Computed values

Q: What does LDA give for W3Ta2TiAl2 (space group Pm)?
A: The density of states within about 0.2 eV of the Fermi level is 1.053 states/eV per atom.

Task: estimate the r2SCAN result for F4NiSr (space group Cmcm, #63) (remark: doubtful).
Answer: mean electron mass 1.80 electron masses

Q: What does MACE-MPA-0 (machine-learned potential) give for Co11Si5 (space group Pm-3m)?
A: The volume is 10.7 Å³ per atom.

Q: What does PBEsol give for GeMn3 (space group P6_3/mmc, #194)?
A: The volume is 11.5 Å³ per atom.

Q: What does HSE06+D3 give for C7H5Br2NO2 (space group P-1, #2) (at p = 1.5 GPa)?
A: The lattice constant a is 4.259 Å, the lattice constant b is 8.489 Å, the lattice constant c is 11.38 Å, the density is 2.543 g/cm³, the mean distance to the nearest neighbour is 1.234 Å and the shortest distance from N to its first shell of neighbours is 1.277 Å.
In experiments on C7H5Br2NO2 (P-1), a = 4.259, b = 8.674, c = 12.083 Å (single crystal, 293 K, single-crystal X-ray diffraction, on the paper's own axes).

Task: estimate the TM result for Pt2S6V (space group P-3m1, #164) (remark: doubtful: it includes the strain energy of another functional's geometry).
Answer: energy of formation -0.55 eV per atom

Task: estimate the PET-OMat-S (machine-learned potential) result for zircon gadolinium vanadate ((100)-plane biaxial strain: +1.5%).
Answer: volume 14.5 Å³ per atom
In the lab, unstrained GdVO4 (I41/amd) shows a volume of 13.86 Å³/atom (293 K, diffraction).

Task: estimate the MACE-MPA-0 (machine-learned potential) result for Ni4Pd2ReZn (space group P-4m2, #115).
Answer: volume 12.9 Å³ per atom

Q: What does PBEsol give for Al6FeZn2 (space group P-62m, #189) ((0001)-plane biaxial strain: -1%)?
A: The volume is 14.5 Å³ per atom.

Q: What does HSE06 give for In6S7 (space group P21/m) (+1.5% biaxial strain in the (001) plane)?
A: The calculated smallest direct gap is 0.929 eV.
As measured, unstrained In6S7 (P21/m) has a band gap of 0.93 eV (optical band-edge spectroscopy).

Q: What does r2SCAN give for CaCu2Ga (space group R-3m, #166)?
A: The bulk modulus is 63 GPa.

Task: estimate the HSE06 result for Bi2Ge2O7 (space group Fd-3m, #227).
Answer: calculated band gap 3.84 eV

Task: estimate the HSE06 result for Mo4Ti3 (space group I4/mmm, #139).
Answer: lowest optical phonon at the zone centre (negative if imaginary) 81.34 cm⁻¹

Q: What does r2SCAN give for CdCsLaTe3 (space group Cmcm, #63) (+1.5% uniaxial deformation along [100], cell otherwise fixed)?
A: The calculated band gap is 2.16 eV.

Task: estimate the HSE06 result for CZTS (space group I-4, #82).
Answer: calculated band gap 1.49 eV

Q: What does HSE06+BSE give for tetragonal SiS2 (space group I-42d)?
A: The binding energy of the lowest direct exciton is 0.438 eV, the energy of the lowest bright exciton is 4.002 eV and the refractive index at 589 nm with excitons is 2.420.

Task: estimate the EAM (force field) result for Fe3Ta (space group Fm-3m, #225).
Answer: bulk modulus 219 GPa

Q: What does r2SCAN give for Fe6GaTa (space group P4/mmm, #123) (remark: doubtful: it includes the strain energy of another functional's geometry)?
A: The energy of formation is 0.01 eV per atom.

Q: What does HSE06 give for Cl5Rb2Tl (space group I4mm, #107)?
A: The onset of strong absorption (10 per μm) is 4.170 eV, the reflectance at 589 nm is 6.536 %, the refractive index at 589 nm is 1.687, the extinction coefficient at 589 nm is 0.000, the refractive index at 193 nm is 2.076 and the extinction coefficient at 193 nm is 0.700.

Task: estimate the GFN1-xTB (tight binding) result for C5SiTi4 (space group R3m, #160) (remark: doubtful: it relaxed to a cell whose proportions differ from the given one's by over 8%).
Answer: elastic constant C11 249.9 GPa, elastic constant C12 165.5 GPa, elastic constant C13 107.6 GPa, elastic constant C33 275.7 GPa and elastic constant C44 -100.2 GPa

Q: What does PBEsol give for TiRh4ZnCdAl (space group P4mm) (+3% uniaxial strain along [001])?
A: The volume is 14.3 Å³ per atom.

Q: What does rev-vdW-DF2 give for HfI2Te2 (space group P-1, #2)?
A: The energy of formation is -0.83 eV per atom.

Task: estimate the HISS result for Pt6YZr (space group P4/mmm, #123).
Answer: volume 16.4 Å³ per atom

Q: What does HSE06 give for Ca3CdNb2O9 (space group P-3m1, #164)?
A: The calculated band gap is 4.34 eV.